First-principles data

[r2SCAN meta-GGA] Mo1 N2 Ti1 (P-6), In-for-Mo substitution (site 1 of 3), substituted fraction x = 1/9: average DOS within approximately ±0.4 eV of the Fermi level = 0.202 states/eV per atom
[DFT-LDA] As2 B3 Sb1 (Imm2), (100) surface, thickness t = 6.9 Å: surface energy σ = 1.62 J m⁻²
[DFT (PBEsol)] K2 O3 Sn1 (Pnma), neutral Sn vacancy, 24-atom host supercell: average outward relaxation of the first-neighbor shell around the defect = 0.524 Å, maximum displacement of a host atom from its unrelaxed position = 1.745 Å
[DFT (PBE)] Hf2 S1 (P63/mmc), P-for-S substitution, substituted fraction x = 1/8: substitutional energy = 0.45 eV
[LAK] Mg1 O2 Pb1 (P4/nmm), (100) surface, thickness t = 6.0 Å: ionisation energy = 4.79 eV
[SevenNet-l3i5 (machine-learned potential)] Cs1 I2 Tl1 (P-3m1), (10-10) surface, thickness t = 4.5 Å: surface energy σ = 0.08 J m⁻²
[DFT-LDA] bulk Janus 3R-MoSSe, atomically thin sheet, 3-layer: calculated bandgap = 0.36 eV [experiment: MoSSe (P3m1): band gap 1.96 eV (film, 1 layer, 13 K, scanning tunnelling spectroscopy)]
[r²SCAN+D4] PbSb2O6-type CaSb2O6 (P-31m), (11-20) surface, 8.0 Å film: electron affinity (EA) = 5.08 eV